DFT results

MoTe4Br [P-1] / DFT-HSE06 / theoretical energy gap: 1.2 eV
Ga3Zr (100) [I4/mmm], film thickness 3.9 Å / vdW-DF-cx (remark: doubtful: it includes the strain energy of another functional's geometry) / surface formation energy: 1.7 J m⁻²
C3N3Nb4V2 (100) [C2/m], film thickness 9.1 Å / DFT-PBEsol / mean nearest-neighbour (NN) spacing: 2.038 angstrom / distance between the top and bottom atomic planes of the slab: 7.612 angstrom / minimum atomic pair distance r_min: 1.922 angstrom
PSb4Te5, two-dimensional crystal, intermediate defect pair / DFT-HSE06 (remark: doubtful) / workfunction: 5.1 eV
ordered Hf0.25Zr0.25Ti0.5O2 [Pm], P replacing O (site 7 of 8), 1 of 16 replaced / SCAN / net spin magnetic moment per cell: 1 μB / largest atomic spin magnetic moment: 0.357 μB
monoclinic TaTe2 [C2/m], two-dimensional crystal, number of layers: 2 / r2SCAN+D3(BJ) / cleaving energy: 0.5 J m⁻²
Al2GaSiSr [P-3m1], In replacing Ga, 1 of 8 replaced / DFT-r2SCAN / substitutional energy: 0.4 eV
GeSi3C3Sn [P3m1], neutral Ge-on-Si antisite (site 3 of 3), 32-atom cell, from the pure elements / DFT-r2SCAN / ΔE_f: 0.9 eV
HgZnSe2 [P3m1], neutral Zn vacancy (site 3 of 3), 36-atom cell, from the pure elements / PET-OMat-S (machine-learned potential) / ΔE_f: 2.8 eV
NaLiS2 [P3m1] / PBE+D3(BJ) / conduction-band effective mass: 0.49 mₑ
MnSc2Se4 [I41/amd], Zn replacing Mn, 1 of 4 replaced / DFT-PBE / net spin magnetic moment per cell: 15 μB / largest atomic spin magnetic moment: 4.229 μB
MgPbSe2 [R-3m] / HSE06@PBE / theoretical direct gap E_g,dir: 1.433 eV
InGa3Se2S2 [Pm] / HSE06@PBE / theoretical direct gap E_g,dir: 1.708 eV
I8MgPb3 [P2/m], two-dimensional crystal, number of layers: 2 / revPBE+D3(BJ) / conduction-band effective mass: 0.30 mₑ
Al8CoCuPt2 [Cmmm] / DFT-PBEsol / average DOS within approximately ±0.4 eV of the Fermi level: 0.443 states/eV per atom
rock-salt SnTe / HSEsol / theoretical energy gap: 0.2 eV; vs measured: band gap = 0.18 eV (rock salt)
CHfNTi [P4/mmm] / PET-MAD-S 1.6 (machine-learned potential) / formation energy from the elements: -1.6 eV per atom
ordered MgGa0.5Al1.5O4 [P1], neutral O-site vacancy (site 7 of 8), supercell of 28 atoms / DFT (LDA) / theoretical width of the largest electronic gap close to E_F: 2.433 eV / theoretical E_gap (HOMO-LUMO): 2.433 eV
ordered Ge0.5Si2.5N4 [I-4], neutral Si-site vacancy (site 2 of 2), pure-element reservoirs, 28-atom supercell / DFT (LDA) (remark: doubtful: it includes the strain energy of another functional's geometry) / ΔE_f: 11.0 eV
Sb2SeSn2Te4 (010) [Cm], film thickness 6.1 Å / DFT-PBEsol / valence band maximum below the vacuum level: 4.3 eV
RuCoAl12 [Amm2], neutral Al vacancy (next to 9 Al and 2 Ru), 28-atom cell / DFT-PBEsol / average DOS within approximately ±0.4 eV of the Fermi level: 0.320 states/eV per atom
ordered Sc0.5Ga0.5N [R-3m], Zn replacing Ga, +1% equibiaxial strain in (0001) ∥ cubic {111}, replacing 1 in every 7 / DFT-PBE / substitutional energy: 1.4 eV
Ba2Pd7Hg3O14 [C2/m], neutral Hg interstitial, 26-atom cell / DFT-PBE / average DOS within approximately ±0.4 eV of the Fermi level: 0.303 states/eV per atom
BBe2F2O3Rb [R32], neutral F-site vacancy, supercell of 36 atoms / DFT-r2SCAN / net spin magnetic moment per cell: 1 μB / largest atomic spin magnetic moment: 0.055 μB
ordered MgS0.75Te0.25 [Pm], Br replacing Te (site 2 of 2), 1 of 4 replaced / DFT-PBEsol (remark: doubtful: the moment doesn't fit the electron count, so bands are partly filled on this k-mesh) / net spin magnetic moment per cell: 0.889 μB / largest atomic spin magnetic moment: 0.053 μB
Pt4Tl2Bi3I3 [Cm], sheet, 1 layer / r2SCAN+D3(BJ) / mean nearest-neighbour (NN) spacing: 2.755 angstrom / geometric thickness (center to center of the outermost atoms): 3.485 angstrom / unit-cell parameter a: 7.859 angstrom / b: 14.25 angstrom
Pb7S6Se (100) [C2/m], film thickness 8.6 Å / DFT (LDA) / electron affinity (EA): 4.4 eV
NiPtV [C2/c] / DFT-PBEsol / minimum atomic pair distance r_min: 2.576 angstrom
AlNaSi [Cmme], neutral Si-site vacancy, biaxial ε_∥ = -1% on (110), 24 atoms/cell / DFT-PBE / average DOS within approximately ±0.4 eV of the Fermi level: 0.196 states/eV per atom
H6LaNd [R-3m], Lu replacing Nd, 1 of 4 replaced / PET-OMat-S (machine-learned potential) / substitutional energy: 0.2 eV
O8Pb5Sn [P42212] / DFT-PBEsol / conduction-band effective mass: 0.36 mₑ
Se5Te [P1], P replacing Se (site 3 of 5), 1 of 25 replaced / DFT-PBEsol / substitutional energy: 0.5 eV